Formula & Space group & observed & Theory & Remark & Result \\
\hline
CdMnO3 & Pnma & - & r2SCAN+U & - & density 6.94 g/cm³; energy above competing phases 83 meV/atom \\
LaFe$_2$SiC & Cmcm, No. 63 & - & r2SCAN meta-GGA & - & density 6.40 g/cm³; energy above competing phases 82 meV/atom; cohesive energy 5.40 eV/atom; states at Fermi level 0.39 per eV per atom \\
Zr$_3$Co$_2$Ni$_2$Sn$_3$ & I-4m2, No. 119 & - & DFT (PBEsol) & - & energy of formation -0.6 eV per atom \\
CeMnO$_3$ perovskite & Pnma, No. 62 & - & r2SCAN+U & the magnetic order is undecided & net moment 1.0 μB per atom \\
Ba$_5$GeN$_2$ & I4/mmm, No. 139 & - & r2SCAN meta-GGA & - & energy of formation -0.4 eV per atom \\
Sc$_2$SnO$_4$ & P2$_1$/c, No. 14 & - & r2SCAN+rVV10 & - & energy of formation -3.2 eV per atom \\
CsFeO$_2$ & Cmce, No. 64 & - & HSE06 hybrid DFT & - & computed band gap 4.4 eV \\
NiAgZnBi2 & P4/nmm & - & r2SCAN+rVV10 & - & density 10.67 g/cm³; energy above competing phases 156 meV/atom; cohesive energy 2.92 eV/atom; states at Fermi level 0.39 per eV per atom \\
Mn$_3$Fe$_9$O$_{16}$ & P2$_1$/m, No. 11 & - & r2SCAN+U & - & energy of formation -1.8 eV per atom \\
La$_3$Rh$_2$Pt & C2/c, No. 15 & - & r2SCAN meta-GGA & - & net moment 0.0 μB per atom \\
TaMn2 & P63/mmc & volume = 13.26 Å³/atom (diffraction) & r2SCAN meta-GGA & - & volume 14 Å³ per atom \\
BaYO(BO3) & C2 & - & r2SCAN meta-GGA & - & net moment 0.0 μB per atom \\